DFT results

HgCd$_{2}$ZnS$_{4}$ (P$\bar{4}$2m) was studied in PET-OMat-S (machine-learned potential), where its average volume per atom equals 25 Å³ per atom.
Within PET-OMat-S (machine-learned potential), GaBP2 (P-4m2) is found to have an average volume per atom of 16 Å³ per atom.
Rh$_{3}$Cu (I4/mmm) was studied in PBEsol, where its average volume per atom equals 13 Å³ per atom.
Within PBEsol, LaBaTe$_{2}$ (R$\bar{3}$m) ((0001) in-plane biaxial strain of +1%) is found to have an average volume per atom of 37 Å³ per atom.
KCuAgBiCl6 (R3) was studied in r2SCAN, where its average volume per atom equals 29 Å³ per atom.
trizirconium tetranitride (R$\bar{3}$m) was studied in r²SCAN+SOC, where its average volume per atom equals 12 Å³ per atom. In the lab, Zr3N4 (I-43d) shows a volume of 10.94 Å³/atom (diffraction).
NiCoNbSi$_{2}$ (F222) was studied in SevenNet-0 (machine-learned potential) (remark: doubtful: it relaxed to a cell whose proportions differ from the given one's by over 8%), where its average volume per atom equals 13 Å³ per atom.
Mn$_{3}$MgSeSTe$_{2}$ (Pm) was studied in LDA (remark: not the ground state), where its average volume per atom equals 26 Å³ per atom.
Within HSE06, Al$_{4}$Mo$_{2}$Sc (I4/mmm) is found to have an average volume per atom of 16 Å³ per atom.
Within r2SCAN, In$_{2}$PdY$_{3}$ (P$\bar{3}$m1) is found to have an average volume per atom of 25 Å³ per atom.
Ru$_{6}$TaW (P$\bar{6}$m2) was studied in HSE06, where its average volume per atom equals 14 Å³ per atom.
CdSn$_{2}$O$_{2}$Cl$_{2}$ (C2/m) was studied in rVV10, where its average volume per atom equals 22 Å³ per atom.
Al$_{3}$RuTi$_{2}$ (P3m1) was studied in PBEsol, where its average volume per atom equals 16 Å³ per atom.
Within PET-OMat-S (machine-learned potential), gallium orthoniobate (I$\bar{4}$) is found to have an average volume per atom of 26 Å³ per atom. Experiment gives GaNbO4 (C2) a volume of 12.59 Å³/atom (diffraction).
Within PET-MAD-S 1.6+D3(BJ) (machine-learned potential), Ga$_{3}$AlS$_{4}$F$_{4}$ (P3m1) is found to have an average volume per atom of 19 Å³ per atom.
ZnMgO$_{2}$ (Cmmm) ((001) in-plane biaxial strain of -0.5%) was studied in WC, where its average volume per atom equals 12 Å³ per atom.